{"formula": "Zn5Cu4Mn", "sg": "P4/mmm, tetragonal", "xc": "DFT (LDA)", "atomic volume [A^3/atom]": 11.8}
{"formula": "SbGa3N2P2", "sg": "P3m1, trigonal", "xc": "DFT-r2SCAN", "density [g/cm^3]": 5.272, "mean nearest-neighbor separation [Å]": 2.081, "a-axis lattice constant [Å]": 3.303, "c lattice constant [Å]": 14.03, "avg. 1NN shell distance (Ga site) [Å]": 1.997}
{"formula": "AlPt2Hf", "sg": "Fm-3m, cubic", "xc": "PET-OMAD-S (machine-learned potential)", "heat of formation [eV atom⁻¹]": -1.00}
{"formula": "VMo3S8", "sg": "Pmm2, orthorhombic", "xc": "DFT-r2SCAN", "density of states within about 0.4 eV of the Fermi energy [states/eV per atom]": 0.269}
{"formula": "tin selenide (SnSe)", "case": "sheet", "xc": "DFT (LDA)", "ionisation energy [eV]": 4.41}
{"formula": "Ag3AuZn", "sg": "P1, triclinic", "xc": "AM05", "remark": "doubtful: it includes the strain energy of another functional's geometry", "heat of formation [eV atom⁻¹]": -0.07}
{"formula": "Ca2B2SiO7", "sg": "P-421m", "case": "-2% uniaxial strain along [100]", "xc": "DFT-r2SCAN", "atomic volume [A^3/atom]": 10.1, "lab value": "unstrained Ca2B2SiO7 (P-421m): volume = 10.19 Å³/atom (diffraction)"}
{"formula": "Pd2PtCoSi4", "sg": "Pm, monoclinic", "xc": "DFT-PBEsol", "density of states within about 0.2 eV of the Fermi energy [states/eV per atom]": 0.275}